DFT-PBE run on TiHfC₂ [P4/mmm, tetragonal] finished: formation energy = -0.89 eV per atom
GW (G0W0 from PBE) run on tetragonal BiOI [P4/nmm] finished: theoretical minimum direct band gap = 2.671 eV [experiment: smallest direct gap = 1.94 eV (298 K, optical absorption)]
optB88-vdW run on phosphorus pentaselenide [Fdd2, orthorhombic], +2.4% (100) biaxial strain (remark: doubtful: the gap is so narrow that the bands may be inverted) finished: CBM effective mass = 0.63 m₀
WC run on MoRu4 [P-6m2], +1% biaxial strain in the (0001) plane finished: electronic density of states near the Fermi level (within about 0.2 eV) = 0.949 states/eV per atom
DFT-PBE run on InSc₅N₆ [C2/m, monoclinic] finished: formation energy = -1.52 eV per atom
PBE+D3 run on InAlSb2 [R3m], +6.75% shear strain between [11-20] and [0001] finished: E(ε) − E(0) = 10.15 meV/atom, tangential stress = 1.470 GPa
DFT (r2SCAN) run on SnInAg [Amm2, orthorhombic] (remark: doubtful) finished: electronic density of states near the Fermi level (within about 0.2 eV) = 0.333 states/eV per atom
DFT-PBE run on SnC₈Si [P1, triclinic], P1-type order, 80% pairs of dissimilar atoms finished: CBM effective mass = 0.44 m₀
PW91+U run on Sn₂ZnMgO₆ [R3, rhombohedral] (remark: doubtful) finished: direction-averaged hole mass m_h (harmonic mean) = 2.771 m₀
PET-MAD-S 1.6 (machine-learned potential) run on GaAl2Bi3 [P3m1], on the lattice of GaAl2Sb3 finished: c44 = 20.21 GPa
MACE-MPA-0 (machine-learned potential) run on CdPtBa₂C₆ [Fm3̄m, cubic] finished: min. optical phonon freq. at Γ (imag. as negative) = -215.0 cm-1
DFT (LDA) run on MoW [Cmmm, orthorhombic], +2.4% (100) biaxial strain finished: electronic density of states near the Fermi level (within about 0.2 eV) = 0.564 states/eV per atom, average Fermi velocity = 7.542 10⁵ m/s, E(ε) − E(0) = 29.25 meV/atom, avg. in-plane stress (+ = tension) = 12.99 GPa
Tersoff (force field) run on GeSi7 [P-4m2], -1% biaxial strain in the (001) plane finished: min. optical phonon freq. at Γ (imag. as negative) = 135.5 cm-1
HSE03 run on Mo₃WS₈ [Cm, monoclinic], +1.5% strain applied along the [001] axis finished: theoretical minimum direct band gap = 1.838 eV
DFT-PBE run on MgSnO₂, 2D slab (remark: doubtful) finished: electron affinity = 1.29 eV
DFT-PBE run on Co4Ni4Si3Ge [Pm], +2% uniaxial strain along [010] finished: maximum distance from Si to its first-shell neighbors = 2.723 Å, average lateral strain = -0.715 %
DFT-PBEsol run on In₂GeSiO₇ [Cm, monoclinic], -1% strain applied along the [100] axis finished: CBM effective mass = 0.30 m₀
Tersoff (force field) run on germanium-IV, under 2.5 GPa pressure finished: volume per atom = 20.3 Å3/atom [experiment: Ge (Fd-3m) at ambient pressure: volume = 22.64 Å³/atom (298 K, diffraction)]
DFT-PBEsol run on BaYMn2O5 [P4/mmm], spins ferromagnetic finished: magnetic moment per atom = 0.88 Bohr magnetons per atom [experiment: BaYMn2O5 (P4/nmm): saturation moment per atom = 0.1056 μB (powder, magnetization)]
GFN1-xTB (tight binding) run on SnGe₇Si₄ [Cm, monoclinic] finished: incompressibility = 72 GPa
DFT-PBE run on GaAl [P4/mmm, tetragonal], under 6 GPa pressure finished: min. optical phonon freq. at Γ (imag. as negative) = 151.0 cm-1
PET-OMat-S (machine-learned potential) run on Tl3ClBr2 [P-6m2] finished: min. optical phonon freq. at Γ (imag. as negative) = 18.14 cm-1
DFT-PBE run on Tb11Cr4In9 [Cmmm] finished: formation energy = -0.22 eV per atom
DFT-PBEsol run on Sn₃Ag₅Ni₄ [P3m1, trigonal] finished: lattice constant a = 4.423 Å, lattice constant c = 11.05 Å, density ρ = 10.03 g/cc, average nearest-neighbour interatomic distance = 2.619 Å, minimum first-shell distance around Ag = 2.599 Å, maximum distance from Ag to its first-shell neighbors = 3.474 Å